Computed values

Ga2TeSe [R3m], -1.5% biaxial strain in the (0001) plane by PBE+D3(BJ) -> volume 26.7 Å³ per atom
tetragonal Sc2 Si1 Zn1 [P4/mmm], under an applied pressure of 3 GPa by PBEsol -> lattice constant a 3.304 Å, lattice constant c 6.233 Å, density 4.475 g/cm³, mean distance to the nearest neighbour 2.805 Å, shortest distance from Si to its first shell of neighbours 2.801 Å, longest distance from Si to its first shell of neighbours 3.304 Å
monoclinic As3 Ga2 In4 P3 [Cm] by r2SCAN -> hole mass (harmonic mean over directions) 0.120 m_e
trigonal Ga1 In1 N4 Sc2 [P3m1], ordered, space group P3m1, 40% unlike pairs by PBE -> lattice constant a 3.486 Å, lattice constant c 10.84 Å, density 4.808 g/cm³, mean distance to the nearest neighbour 2.067 Å
Pt3Cu3Al2 [R-3m] by r2SCAN -> energy of formation -0.53 eV per atom
LaSb5O12 [R-3m], -1.2% biaxial strain in the (0001) plane by PBEsol -> energy relative to the unstrained cell 3.221 meV/atom, mean in-plane stress, positive in tension -2.983 GPa
orthorhombic Cu2 K1 Se4 Ta1 [Ama2], -1% (010) biaxial strain by PET-MAD-S 1.6 (machine-learned potential) -> volume 25.9 Å³ per atom [experimental value: unstrained Cu2 K1 Se4 Ta1 (Ama2): volume 25.52 Å³/atom (diffraction)]
orthorhombic Al1 B3 N4 [Imm2] by PBE+D3(BJ) (remark: doubtful) -> lattice constant b 13.25 Å
Ti2CGe MAX phase [P63/mmc], -0.75% uniaxial strain along [0001] by PBEsol -> energy relative to the unstrained cell 0.776 meV/atom, uniaxial stress, positive in tension -1.953 GPa
monoclinic S7 Sc2 Ti2 [C2/m] by MACE-MPA-0 (machine-learned potential) -> bulk modulus 44 GPa
SnGeSi6 [R3m], +3.6% biaxial strain in the (0001) plane by GFN1-xTB (tight binding) (remark: without LO-TO splitting) -> top optical phonon 433 cm⁻¹
monoclinic Hf3 S8 Zr1 [C2/m] by PBE+D3(BJ) -> hole mass (harmonic mean over directions) 0.648 m_e
tetragonal Cl1 Cu1 [I4$_{1}$/amd] by PET-MAD-S 1.6 (machine-learned potential) -> volume 20.8 Å³ per atom [experimental value: Cl1 Cu1 (P63mc): volume 21.25 Å³/atom (diffraction)]
hexagonal C2 Zr3 [P6$_{3}$/mmc] by SCAN (remark: doubtful: it includes the strain energy of another functional's geometry) -> energy of formation -0.87 eV per atom
orthorhombic Be1 Se1 Te1 Zn1 [Pmm2] by PBE+D3(BJ) -> volume 22.2 Å³ per atom
orthorhombic Fe1 Li2 O3 [Cmc2$_{1}$] by vdW-DF2 -> net moment 0.00 μB per atom
4H-ZnS [P63mc] by PET-OMat-S+D3(BJ) (machine-learned potential) -> volume 19.5 Å³ per atom [experimental value: volume 19.81 Å³/atom (4-layer polytype, diffraction)]
In2Ga2SeTe3 [Fmm2], +3% biaxial strain in the (100) plane, other dimensions held by r2SCAN -> mean electron mass 0.22 electron masses
tetragonal Gd2 O3 [P$\bar{4}$m2] by r2SCAN -> lowest optical phonon at the zone centre (negative if imaginary) 96.41 cm⁻¹
trigonal Mo1 O9 W2 [P$\bar{3}$m1], uniaxial strain ∥ [0001]: +1.6% by PBEsol (remark: doubtful: the gap is so narrow that the bands may be inverted) -> hole mass (harmonic mean over directions) 1.687 m_e
alpha-LiSiNO, uniaxial strain ∥ [010]: -2.4% by r2SCAN+D3(BJ)-ATM -> volume 9.5 Å³ per atom
monoclinic Al1 B5 P6 [Cm] by GFN1-xTB (tight binding) -> volume 13.5 Å³ per atom
orthorhombic Co1 Fe2 Ni3 Pd2 [Pmm2] by PET-OMat-S (machine-learned potential) -> bulk modulus 134 GPa
In6NP3Sb2 [P3m1] by r2SCAN -> lattice constant a 4.211 Å, lattice constant c 20.96 Å, density 5.361 g/cm³, mean distance to the nearest neighbour 2.519 Å, shortest distance from P to its first shell of neighbours 2.518 Å, longest distance from P to its first shell of neighbours 2.596 Å
cristobalite-type BPO4 [I-4], +0.5% uniaxial strain along [100] by r2SCAN+D4 (remark: doubtful) -> hole mass (harmonic mean over directions) 3.630 m_e
trigonal Mo1 Se2 Te2 W1 [P3m1] by LDA (remark: doubtful: it includes the strain energy of another functional's geometry) -> energy of formation -0.40 eV per atom
ErFe3Mn3Sn6 [P6mm] by PBE -> volume 17.7 Å³ per atom
monoclinic Cu2 Ni1 Pt1 [C2/m], -1.5% (010) biaxial strain by PBE -> lattice constant a 8.541 Å, lattice constant b 2.711 Å, lattice constant c 4.398 Å, density 12.67 g/cm³, mean distance to the nearest neighbour 2.540 Å, shortest distance from Ni to its first shell of neighbours 2.549 Å
rhombohedral As1 Se3 Tl3 [R3m] by r2SCAN -> energy of formation -0.38 eV per atom
hcp Ni, -1.6% (11$\bar{2}$0) biaxial strain by CHGNet 0.3.0 (machine-learned potential) -> volume 10.6 Å³ per atom [experimental value: unstrained Ni (Fm-3m): volume 10.94 Å³/atom (diffraction)]
zinc-blende GaN [F$\bar{4}$3m] by PBEsol -> mean electronic relative permittivity 5.963 [experimental value: electronic permittivity 5.35 (zinc blende, single crystal, 300 K)]
tetragonal Cd2 Mg1 Se4 Zn1 [I$\bar{4}$] by PET-OMat-S (machine-learned potential) -> shear modulus (Hill average) 18.47 GPa, Young's modulus (Hill average) 48.96 GPa, elastic constant C11 61.78 GPa, elastic constant C12 39.34 GPa, elastic constant C13 39.10 GPa, elastic constant C33 61.90 GPa